Calculated properties

crystal, space group, theory, result, expt.
ScCuGa2, Cmcm, r2SCAN meta-GGA, Sc 3d PDOS at EF (states/eV/Sc atom) 0.94; Cu 3d PDOS at EF (states/eV/Cu atom) 0.12; Ga 4s PDOS at EF (states/eV/Ga atom) 0.030; Ga 4p PDOS at EF (states/eV/Ga atom) 0.25, -
monoclinic ScAcCs₂Se₄, "P2/m, #10", r2SCAN+rVV10 shifted to the HSE06 gap, "computed onset energy in excess of the band gap Eg 0.27 eV; lowest photon energy with direct absorption coefficient α_dir ≥ 10 μm⁻¹ 3.15 eV; α at 589 nm (direct transitions only) 0.00 per μm; ideal solar cell efficiency η (thickness L = 0.5 μm, direct absorption) 7.0 %", -
trigonal ZnMg₂F₆, "P3̄m1, #164", r2SCAN meta-GGA, ∂Eg/∂p 40.0 meV/GPa; computed ∂Eg/∂(ln V) -2.93 eV; computed aV (lowest direct gap) -2.98 eV; bulk modulus (K) 73.4 GPa, -
Ba2NpO5, C2/c, r2SCAN+U, mean atomic volume 18 Å3/atom, -
monoclinic KAsS₃, "P2₁, #4", r2SCAN+rVV10, abs(CQ) for As 171 MHz; maximum arsenic nuclear quadrupole resonance (NQR) frequency 86.9 MHz, -
cubic antiperovskite SnBa₃N, -, r2SCAN+rVV10, barium 5p occupation number per atom 6.0; occupied Ba 5p band centre relative to EF -13.11 eV; tin 5s occupation number per atom 1.7; occupied Sn 5s band centre relative to EF -6.01 eV; tin 5p occupation number per atom 3.9; occupied Sn 5p band centre relative to EF -0.52 eV, -
rhombohedral ZrRbCs₂Cl₆, "R3̄m, #166", r2SCAN+rVV10, me* in the ab plane 2.8 m0; electron effective mass along c 2.4 m0, -
tetragonal NiFeCaAs₂, "I4̄m2, #119", r2SCAN meta-GGA, worst-axis ρ0λ 79.0 ×10⁻¹⁶ Ω m², -
orthorhombic Al₁₀Mn₂Ca, "Cmcm, #63", r2SCAN meta-GGA, incompressibility 82 GPa, -
hexagonal Co₄Hf₂P₃, "P6̄2m, #189", r2SCAN meta-GGA, mean atomic volume 12 Å3/atom, volume = 12.67 Å³/atom (diffraction)
tetragonal AlIr₃La₂Si₄, "P4̄m2, #115", r2SCAN meta-GGA, interband ε2 at 0.5 eV 66; interband ε2 at 0.75 eV 40; interband ε2 at 1 eV 25; interband ε2 at 1.25 eV 27; interband ε2 at 1.5 eV 23; interband ε2 at 2 eV 13, -
rhombohedral BaZnSe₂O₈, "R3̄, #148", r2SCAN meta-GGA, E above hull 23 meV atom⁻¹; cohesive energy Ec 4.04 eV atom⁻¹; ρ_calc 4.91 g/cc, -